Simulation summary

## NaAsS2 in P21/c
r²SCAN-L results
a-axis length: 5.819 Å
length of lattice vector b: 11.511 Å
c-axis length: 5.600 Å
unit cell parameter beta: 89.86 degrees

## LuLa3Se6 in Pnnm
DFT (r2SCAN) results
a-axis length: 14.762 Å
length of lattice vector b: 17.763 Å
c-axis length: 4.185 Å
measured: a = 14.62, b = 17.574, c = 4.154 Å (193 K, diffraction, on the paper's own axes)

## Re2P in Pnma
r²SCAN+rVV10 results
a-axis length: 5.521 Å
length of lattice vector b: 2.938 Å
c-axis length: 10.026 Å
measured: a = 5.54, b = 2.939, c = 10.04 Å (diffraction, on the paper's own axes)

## AlLa in Cmcm
vdW-DF2 results
a-axis length: 9.681 Å
length of lattice vector b: 7.881 Å
c-axis length: 5.935 Å

## inverse spinel cobalt gallate in Imma
revPBE+D3 results
remark: D3 may have made this false
a-axis length: 5.765 Å
length of lattice vector b: 5.985 Å
c-axis length: 8.460 Å

## ZnSO4·7H2O in P212121
MS2 results
a-axis length: 6.758 Å
length of lattice vector b: 11.850 Å
c-axis length: 12.097 Å

## calcite-type VBO3 in R-3c
PBE+D3 results
a-axis length: 4.619 Å
c-axis length: 14.503 Å
measured: a = 4.573, c = 14.32 Å (diffraction)

## NiHoSb in F-43m
LAK results
a-axis length: 6.380 Å
measured: a = 6.262 Å (powder)

## GdCOB in Cm
DFT (PBEsol) results
a-axis length: 8.044 Å
length of lattice vector b: 15.937 Å
c-axis length: 3.533 Å
unit cell parameter beta: 101.22 degrees
measured: a = 8.105, b = 16.032, c = 3.56 Å (295 K, powder XRD, on the paper's own axes)

## D022 vanadium trialuminide
DFT (r2SCAN) results
a-axis length: 3.747 Å
c-axis length: 8.254 Å
measured: a = 3.78, c = 8.321 Å (D022)

## Pb3BiV3O12 in Cc
PBE+D3 results
a-axis length: 10.810 Å
length of lattice vector b: 15.285 Å
c-axis length: 9.356 Å
unit cell parameter beta: 125.29 degrees

## B2 ScAl in Pm-3m
rev-vdW-DF2 results
a-axis length: 3.361 Å
measured: a = 3.45 Å (CsCl type, 298 K)

## tungsten tetraboride in P63/mmc
r²SCAN0 results
a-axis length: 2.938 Å
c-axis length: 10.900 Å

## V2Ta Laves phase in Fd-3m
revTPSS results
a-axis length: 7.066 Å
measured: a = 7.16 Å (MgCu2 type, neutron diffraction)

## V2CAs MAX phase
rev-vdW-DF2 results
a-axis length: 3.098 Å
c-axis length: 11.329 Å
measured: a = 3.113 Å (powder, X-ray diffraction)

## zinc-blende InSb in F-43m
SCAN results
a-axis length: 6.528 Å
measured: a = 6.478 Å (zincblende)

## NaScSe2O6 in Pnma
PBE0 results
a-axis length: 12.909 Å
length of lattice vector b: 5.489 Å
c-axis length: 8.206 Å
measured: a = 12.807, b = 5.465, c = 8.141 Å (298 K, diffraction, on the paper's own axes)

## pyrope (Al2Mg3Si3O12)
DFT (r2SCAN) results
a-axis length: 11.449 Å
measured: a = 11.459 Å (pyrope, synthetic end member)

## ilmenite NaBiO3 in R-3
hybrid DFT (HSE06) results
a-axis length: 5.566 Å
c-axis length: 16.104 Å
measured: a = 5.567, c = 15.989 Å (ilmenite, powder neutron diffraction)

## Nb3Au in Pm-3n
r²SCAN+D3 results
a-axis length: 5.190 Å
measured: a = 5.21 Å (A15)

## helvine (Mn4Be3Si3O12S)
DFT (PBEsol) results
a-axis length: 8.217 Å
measured: a = 8.294 Å (helvine)

## Mn5Si3-type Zr5Si3 in P63/mcm
vdW-DF-cx results
a-axis length: 7.953 Å
c-axis length: 5.522 Å
measured: a = 7.886, c = 5.558 Å (Mn5Si3 type)

## CdK3B5O10 in P21/c
r²SCAN+rVV10 results
remark: it relaxed far from the starting structure
a-axis length: 7.503 Å
length of lattice vector b: 18.582 Å
c-axis length: 8.333 Å
unit cell parameter beta: 120.90 degrees

## TiBr4 in Pa-3
r²SCAN+D4 results
a-axis length: 11.231 Å
measured: a = 11.25 Å (cubic, SnI4 type)